First-principles data

- GeSn2N4 in P21/m: r²SCAN CBM effective mass 0.15 m_0
- TlBiSe2 in R-3m, -2.4% biaxial strain in the (0001) plane: GGA-PBEsol E(ε) − E(0) 6.962 meV atom⁻¹, direction-averaged in-plane stress σ_ip (positive for tension) -1.618 GPa
- TiMo in Cmmm, no. 65: GGA-PBEsol d_max from Ti to its first coordination shell 3.139 Å
- PbCuOS in Pmmm, no. 47: r²SCAN calculated E_gap 0.00 eV
- alpha-Li₃N, (0001) in-plane biaxial strain of -1%: GGA-PBE perpendicular strain ε_⊥ along the (0001) normal 0.101 %
- Ca3Mn4Si4 in I-43m: GGA-PBE lattice parameter along the a axis 7.356 Å
- TaTiN in P4/nmm, no. 129, (100) in-plane biaxial strain of +0.5%: GGA-PBE calculated E_gap 0.00 eV
- tetragonal Ta in P4₂/mnm, no. 136, uniaxial [001] strain of -1%: spline MEAM (force field) E(ε) − E(0) 1.164 meV atom⁻¹, uniaxial stress σ (positive in tension) -2.021 GPa
- Fe₄N in Pm-3m, no. 221: LAK net spin moment 2.17 μB/atom; vs measured: saturation moment per atom = 1.78 μB (0 K, absolute saturation)
- TiSiC₂ in P3m1, no. 156, uniaxial [1-100] strain of -2.4%: r²SCAN (remark: doubtful: it includes the strain energy of another functional's geometry) E(ε) − E(0) 4.887 meV atom⁻¹
- cubic perovskite CsCdCl₃, +3% equibiaxial strain in (001), other strain components zero: mBJ calculated lowest direct bandgap 4.140 eV; vs measured: unstrained CsCdCl3 (P63/mmc): optical gap = 4.75 eV (optical absorption)
- Ga₂AlPAs₂ in I-4m2, no. 119, (001) in-plane biaxial strain of +1%: GGA-PBE (remark: doubtful) static dielectric constant ε_0 14.1
- CaF2-type CoSi₂, (111) in-plane biaxial strain of -1%: GFN1-xTB (tight binding) E(ε) − E(0) 1.875 meV atom⁻¹, direction-averaged in-plane stress σ_ip (positive for tension) -2.313 GPa
- In₃GaTeSe₃ in P3m1, no. 156, (0001) in-plane biaxial strain of -2.4%: HSE calculated E_gap 0.81 eV
- CoNi3Si8 in C2/m, -2% biaxial strain in the (100) plane: CHGNet 0.3.0 (machine-learned potential) E(ε) − E(0) 2.607 meV atom⁻¹, direction-averaged in-plane stress σ_ip (positive for tension) -1.755 GPa
- Mg2TiGeS6 in R3: GGA-PBE (remark: doubtful: the gap is so narrow that the bands may be inverted) hole effective mass m_h* harmonically averaged over directions 0.824 m_0